When SnGeSb4Te8 (space group P1) is calculated with SevenNet-l3i5+D3(BJ) (machine-learned potential), the volume per atom is 32 A^3/atom.
We ran MS2 on bcc Sn (space group Im-3m) (at 0.5 GPa) and found that its density of states N(E) averaged over approximately E_F ± 0.4 eV is 0.548 states/eV per atom.
When cubic BAs (space group F-43m) is calculated with GFN1-xTB (tight binding), the calculated min. direct gap is 3.499 eV. In the lab, BAs (F-43m) shows a smallest direct gap of 4.12 eV (298 K, ellipsometry).
We ran SevenNet-0+D3(BJ) (machine-learned potential) on In4Te2SeS (space group P3m1) and found that its min. optical phonon freq. at Γ (imag. as negative) is -39.99 cm-1.
We ran LAK on Na₃PS₂Se₂ (space group Cc, #9) (Cc order) (remark: doubtful: it includes the strain energy of another functional's geometry) and found that its ΔH_f is -1.0 eV/atom.
We ran CHGNet 0.3.0+D3(BJ) (machine-learned potential) on AlScYN₃ (space group I4mm, #107) (at 9 GPa) and found that its volume per atom is 11 A^3/atom.
We ran DFT (PBEsol) on W3Mo3B2P2 (space group Amm2) (-2% biaxial strain in the (001) plane) and found that its cell parameter a is 3.010 angstrom, its b lattice parameter is 9.565 angstrom, its unit cell dimension c is 8.592 angstrom, its theoretical density is 12.39 g/cm3, its mean nearest-neighbour (NN) spacing is 2.285 angstrom and its distance from tungsten to the closest atom in its first coordination shell is 2.284 angstrom.
We ran DFT (PBE) on CuK₂As (space group Cmcm, #63) (at 4.5 GPa) and found that its electron effective mass is 0.36 m0.
When WMoN2 (space group Pmm2) (+1% biaxial strain in the (010) plane) is calculated with DFT-LDA, the density of states N(E) averaged over approximately E_F ± 0.2 eV is 0.507 states/eV per atom, the Fermi velocity averaged over the Fermi surface is 5.649 10⁵ m/s, the ΔE vs. the undeformed cell is 3.659 meV atom⁻¹ and the average in-plane stress (σ_xx + σ_yy)/2 (tensile > 0) is 6.750 GPa.
When TlCsCl₂ (space group P3̄m1, #164) is calculated with DFT (PBEsol), the min. optical phonon freq. at Γ (imag. as negative) is 26.42 cm-1.
We ran DFT (PBEsol) on Fe3Co2Mn (space group P-3m1) and found that its density of states N(E) averaged over approximately E_F ± 0.2 eV is 0.969 states/eV per atom, its spin polarisation near the Fermi level is 30.87 % and its largest on-site spin moment is 2.584 μ_B.
When MoRuN₂ (space group R3̄m, #166) is calculated with DFT-LDA, the density of states N(E) averaged over approximately E_F ± 0.2 eV is 0.673 states/eV per atom and the Fermi velocity averaged over the Fermi surface is 4.744 10⁵ m/s.
We ran DFT (PBE) on SnAuAg₂ (space group Pmm2, #25) and found that its volume per atom is 19 A^3/atom.
We ran DFT (PBE) on PbCdSSe (space group P63mc) (-2.25% uniaxial strain along [0001]) and found that its cell parameter a is 4.206 angstrom, its unit cell dimension c is 15.31 angstrom, its theoretical density is 6.098 g/cm3, its mean nearest-neighbour (NN) spacing is 2.687 angstrom, its distance from cadmium to the closest atom in its first coordination shell is 2.593 angstrom and its first-shell Cd bond distance (max.) is 2.682 angstrom.
We ran DFT (PBE) on NbScSr₂O₆ (space group Pmm2, #25) and found that its ΔH_f is -3.1 eV/atom.
When Ba2YFe3O7 (space group C2/m) is calculated with PBE+U, the ΔH_f is -2.5 eV/atom.
We ran DFT (PBE) on pyrite-type TiO2 (space group Pa-3) (at 8 GPa) (remark: doubtful) and found that its calculated bandgap energy is 1.5 eV. Experiment gives TiO2 (anatase, I41/amd) at ambient pressure a band gap of 3.15 eV.
When AlTi (space group P2/m, #10) (+3% shear strain between [001] and [010]) is calculated with PET-MAD-S 1.6 (machine-learned potential), the ΔE vs. the undeformed cell is 3.464 meV atom⁻¹ and the shear stress σ_s is 2.280 GPa.
We ran DFT (PBE) on ScAlAs2 (space group I41/amd) and found that its density of states N(E) averaged over approximately E_F ± 0.2 eV is 0.193 states/eV per atom and its energy relative to the P4/mmm phase is 19.25 meV atom⁻¹.
We ran r2SCAN meta-GGA on ordered Ge₀.₅Si₂.₅N₄ (space group I4̄, #82) and found that its min. optical phonon freq. at Γ (imag. as negative) is 231.8 cm-1.
When FeRuSr₂O₆ (space group Fm3̄m, #225) is calculated with HSE06 hybrid DFT, the calculated bandgap energy is 1.5 eV.
We ran PW91 on ReO3-type AlF₃ and found that its calculated bandgap energy is 7.7 eV. In the lab, AlF3 (R-3c) shows a band gap of 11.0 eV (approximate value).
We ran SevenNet-l3i5 (machine-learned potential) on Mg14AgSb (space group P-6m2) and found that its polycrystalline shear modulus in the Voigt-Reuss-Hill approximation is 9.22 GPa, its VRH Young's modulus is 25.71 GPa, its elastic stiffness constant C11 is 54.55 GPa, its elastic stiffness constant C12 is 33.94 GPa, its elastic stiffness constant C13 is 34.59 GPa and its elastic stiffness constant C33 is 51.97 GPa.
We ran GW (G0W0@PBE) on FeSi-type RuSi (-0.75% biaxial strain in the (001) plane) (remark: doubtful: the step to a band edge, which was taken from another method's bands, may not hold here) and found that its calculated min. direct gap is 0.541 eV. Measurements on unstrained RuSi (P213) find a band gap of 0.26 eV (electrical transport).
We ran PW91 on Al₅CoW₂ (space group P4/mmm, #123) (+0.5% uniaxial strain along [100]) and found that its volume per atom is 15 A^3/atom.
When SnPbSr₂O₆ (space group P4/mmm, #123) (at 2.5 GPa) is calculated with MACE-MPA-0 (machine-learned potential), the volume per atom is 15 A^3/atom.
When Sn₃N₄ (space group P31c, #159) is calculated with DFT (PBEsol), the cell parameter a is 9.105 angstrom, the unit cell dimension c is 6.591 angstrom, the theoretical density is 5.785 g/cm3, the mean nearest-neighbour (NN) spacing is 2.030 angstrom and the shortest interatomic distance involving Sn is 2.025 angstrom. Experiment gives Sn3N4 (γ, spinel, Fd-3m) a density of 7.42 g/cm³.
When PdCo₄ (space group Cmcm, #63) is calculated with DFT (PBE), the first-shell Co bond distance (max.) is 2.974 angstrom.
We ran DFT (PBEsol) on Al₃CoIr₂ (space group C2/m, #12) (-2.4% uniaxial strain along [010]) and found that its volume per atom is 13 A^3/atom.
We ran RPBE on SnSi4Ge5 (space group Imm2) (remark: doubtful: it includes the strain energy of another functional's geometry) and found that its ΔH_f is 0.1 eV/atom.
We ran PET-OMat-S (machine-learned potential) on TaNbC2 (space group P-3m1) and found that its volume per atom is 11 A^3/atom.
When Y3AlN4 (space group R-3m) is calculated with DFT (PBEsol) (remark: without LO-TO splitting), the ω_max(Γ) is 615 cm-1.